Computed values

C1 N1 V2 in P6̄m2, No. 187 by PET-OMat-S (machine-learned potential) → bulk modulus 247 GPa
Al1 Cu1 Ti2 in P4/mmm, No. 123 by DFT-PBEsol → density of electronic states g(E) within roughly 0.2 eV on either side of the Fermi level 1.157 states/eV per atom, Fermi-surface average of vF 2.978 10⁵ m/s, free-carrier plasma energy averaged over all directions 4.941 eV, intraband plasma frequency ωp (E ∥ ab) 5.538 eV, c-axis Drude plasma frequency 3.451 eV, ρ0λ averaged over transport directions 7.499 10⁻¹⁶ Ω m²
Al1 Ga1 P2 in R3m, No. 160 by DFT-r2SCAN → hole effective mass (harmonic mean over directions) 0.283 m0
cubic BAs in F-43m, +3% biaxial strain in the (001) plane by PBE+D4 → effective mass of electrons 0.31 m0
Be1 Cd1 S1 Se1 in P3m1, No. 156 by HSE06@PBE → calculated band gap 2.0 eV
LiAg in Pm-3m, on the lattice of ScAg by DFT-PBEsol → mean distance to the closest neighbouring atom 2.928 angstrom, average of the 8 shortest interatomic distances from the Li site 2.928 angstrom
anti-NiAs-type NbN, (0001) in-plane biaxial strain of +1% by DFT-PBEsol → relative change in the (0001) interplanar spacing -0.525 %
Hf2Au in I4/mmm, +2.4% biaxial strain in the (001) plane by PET-OMAD-S (machine-learned potential) → atomic volume 20 Å^3/atom [expt.: unstrained Hf2Au (I4/mmm): volume 20.19 Å³/atom (diffraction)]
zinc-blende AlAs in F4̄3m, No. 216 by AM05 → calculated smallest direct gap 1.950 eV [expt.: smallest direct gap 3.0 eV (approximate)]
α-GaN, (0001) in-plane biaxial strain of -0.75% by DFT-PBEsol → bulk modulus 200 GPa [expt.: GaN (wurtzite, P63mc): bulk modulus 187 GPa (bulk material, high-pressure X-ray diffraction)]
Ag2 Cl6 Pt1 in Fm3̄m, No. 225, lattice parameters set to K₂PtCl₆ values by HSE06@PBE → calculated band gap 3.0 eV
Mg3 Sb2 in P3̄m1, No. 164, (0001) in-plane biaxial strain of -3% by DFT-PBE → atomic volume 26 Å^3/atom [expt.: unstrained Mg3 Sb2 (P-3m1): volume 26.18 Å³/atom (diffraction)]
B3 BeSe by DFT-PBEsol → unit-cell edge length a 5.132 angstrom, ρ 4.323 g/cm³, mean distance to the closest neighbouring atom 2.222 angstrom, mean Be–neighbor distance (4 nearest neighbors) 2.222 angstrom [expt.: a = 5.139 Å (sphalerite, 298 K), density 4.315 g/cm³ (sphalerite)]
L12 TiPd₃ by DFT-PBE → Fermi-surface average of vF 2.485 10⁵ m/s
B1 Ga1 P2 in P4̄m2, No. 115 by DFT-PBEsol → unit-cell edge length a 3.470 angstrom, cell length c 5.131 angstrom, ρ 3.829 g/cm³, mean distance to the closest neighbouring atom 2.102 angstrom, distance from phosphorus to the closest atom in its first coordination shell 2.040 angstrom, longest P–X distance (X = first-shell neighbor) 2.290 angstrom
KNbO2 in P63/mmc by DFT (LDA) → calculated band gap 1.2 eV
NaCl-type ScBi by DFT-r2SCAN → density of electronic states g(E) within roughly 0.2 eV on either side of the Fermi level 0.154 states/eV per atom, Fermi-surface average of vF 6.558 10⁵ m/s
B2 RuAl in Pm-3m, -1.5% biaxial strain in the (111) plane by PET-OMat-S (machine-learned potential) → strain energy 7.840 meV per atom, mean biaxial stress (tension positive) -6.321 GPa
Al1 C1 Hf1 W1 in P6̄m2, No. 187 by PET-OMAD-S (machine-learned potential) → heat of formation -0.4 eV/atom
Mg1 Ni1 P1 in F4̄3m, No. 216 by DFT (LDA) → density of electronic states g(E) within roughly 0.2 eV on either side of the Fermi level 0.497 states/eV per atom, Fermi-surface average of vF 5.822 10⁵ m/s, shear modulus (VRH average) 45.76 GPa, E_VRH 122.5 GPa, C11 193.4 GPa, C12 92.93 GPa
C3 Hf2 Ti1 in P3̄m1, No. 164 by DFT-PBEsol → atomic volume 11 Å^3/atom
alpha-Ti in P6₃/mmc, No. 194, (0001) in-plane biaxial strain of +1.5% by PW91 → density of electronic states g(E) within roughly 0.2 eV on either side of the Fermi level 1.116 states/eV per atom, Fermi-surface average of vF 2.649 10⁵ m/s, free-carrier plasma energy averaged over all directions 3.880 eV, intraband plasma frequency ωp (E ∥ ab) 3.923 eV, c-axis Drude plasma frequency 3.791 eV, ρ0λ averaged over transport directions 11.54 10⁻¹⁶ Ω m² [expt.: unstrained Ti (P63/mmc): plasma energy 2.52 eV (Drude fit by eye to infrared optical constants)]
As1 Co1 S1 in P2₁3, No. 198 by DFT-PBEsol → shear modulus (VRH average) 118.7 GPa, E_VRH 285.3 GPa, C11 364.7 GPa, C12 56.68 GPa, C44 99.64 GPa
Cu1 Ir1 in P6̄m2, No. 187 by LDA (VWN) → density of electronic states g(E) within roughly 0.2 eV on either side of the Fermi level 1.186 states/eV per atom, Fermi-surface average of vF 3.026 10⁵ m/s, free-carrier plasma energy averaged over all directions 6.062 eV, intraband plasma frequency ωp (E ∥ ab) 6.749 eV, c-axis Drude plasma frequency 4.376 eV, ρ0λ averaged over transport directions 6.412 10⁻¹⁶ Ω m²